Calculations on Cr2As in P4/nmm, #129 (+2% biaxial strain in the (001) plane, other dimensions held) with GGA-PBEsol (remark: doubtful) yield a density of states N(E) averaged over approximately EF ± 0.4 eV of 0.941 states/eV per atom and a maximum local spin moment of 1.931 μ_B. Experiment gives unstrained Cr2As (P4/nmm) an ordered moment of 1.2 μB (for Cr, 77 K, Cr II site). Calculations on In3AsSb2 in I-4m2, #119 (+2.25% biaxial strain in the (001) plane) with GGA-PBEsol yield a volume of 33 Å³/atom. Calculations on Pb2TaSnO6 in Fm-3m with LDA (remark: doubtful: it includes the strain energy of another functional's geometry) yield an enthalpy of formation of -2.0 eV/atom. With AM05, we obtain for wurtzite GaP in P63mc a calculated minimum direct band gap of 1.257 eV. Experiment gives GaP (P63mc) a band gap of 2.19 eV (nanostructure, film, 10 K, photoluminescence excitation).